First-principles data

Task: estimate the DD-RSH-CAM result for a neutral vacant Ga site (site 1 of 2) in ordered In0.25Ga0.75N in Pmm2 (calculated in a cell of 32 atoms) (remark: doubtful).
Answer: calculated widest gap in the density of states around EF 1.441 eV
In experiments on In0.25Ga0.75N (alloy, P63mc), the band gap is 2.55 eV (film, 105 nm, 295 K, optical transmission).

Task: estimate the r²SCAN+rVV10 result for a neutral vacant P site (site 6 of 8) in ordered In0.125Ga0.25Al0.625P in Pm (supercell size: 32 atoms, reference: pure elements).
Answer: ΔEf 4.65 eV

Q: What does OFR2 give for the (001) face of lanthanum orthoantimonate (LaSbO4) in I41/a (11.6 Å thick film)?
A: The calculated smallest direct gap is 2.988 eV.

Task: estimate the DFT-PBEsol result for a neutral vacant C site (4-fold site) in ordered Sn0.5Si2.5Ge2C in P3m1 (supercell size: 36 atoms, reference: pure elements) (remark: doubtful: a reported test of magnetic order or of stability may not show what is said of it).
Answer: ΔEf -0.16 eV